Computed values

Formula	Symmetry	Case	Method	Remark	Result	experiment
wurtz-stannite Cu2MgS4Si	-	W-on-Mg substitution (WMg), 1/4 substitution	ωB97X	-	calculated widest gap in the density of states around EF 5.653 eV; calculated ε(lowest unoccupied) − ε(highest occupied) 5.653 eV; net magnetic moment of the simulation cell (spin only) 2 μ_B; highest spin magnetic moment among all atomic sites 1.288 μ_B	undoped Cu2MgS4Si (Pmn21): band gap = 3.2 eV (powder, UV/Vis/NIR diffuse reflectance)
NbSe6Te2W3	#6	Mo-on-W substitution (MoW) (site 1 of 3), 1/6 substitution	r²SCAN+rVV10	-	a-axis lattice constant 5.886 Å; b lattice parameter 3.404 Å; lattice parameter c 13.36 Å; average of the 6 shortest interatomic distances from the doping site 2.578 Å; relative change in mean atomic volume 0.035 %	-
AuAl	I4/mcm	(110) surface, 12.3 Å film	HSE03+SOC	doubtful	electronic DOS in a window of about ±0.2 eV centered on the Fermi energy 0.267 states/eV per atom	-
palmierite-type Ba3Nb2O8	-	-	HSEsol	-	calculated VBM–CBM gap 6.06 eV	-
Al4Ni2TiZn	#139	-	vdW-DF3-opt2	-	electronic DOS in a window of about ±0.4 eV centered on the Fermi energy 0.427 states/eV per atom	-
LaRbSe2(11-20) slab	#166	t_film = 4.4 Å	optB88-vdW	-	IP 4.79 eV	-
Mo3Ge2Si4	I4/mmm	-	DFT-HSE06	-	calculated VBM–CBM gap 0.00 eV	-
HfMgSn2(11-20) slab	#166	t_film = 8.3 Å	DFT-HSE06	-	calculated VBM–CBM gap 0.00 eV	-
D022 TiAl3	I4/mmm	Mo substituting for Ti, 1 in 9	r²SCAN+SOC	-	electronic DOS in a window of about ±0.4 eV centered on the Fermi energy 0.378 states/eV per atom	-
B2Ca3Pt6Si	#12	neutral Ca vacancy (VCa) (20-fold site), 36-atom host supercell	DFT-PBEsol	-	electronic DOS in a window of about ±0.4 eV centered on the Fermi energy 0.314 states/eV per atom	-
Ba2Nb5O9	#123	Cs-on-Ba substitution (CsBa), 1/4 substitution	DFT-r2SCAN	-	a-axis lattice constant 4.175 Å; lattice parameter c 12.34 Å; average of the 12 shortest interatomic distances from the doping site 2.973 Å; relative change in mean atomic volume 0.540 %	-
Ca2ZnGa7	P-4m2	neutral C interstitial, 30-atom cell, from the pure elements	DFT (LDA)	doubtful: it includes the strain energy of another functional's geometry	formation energy 2.75 eV	-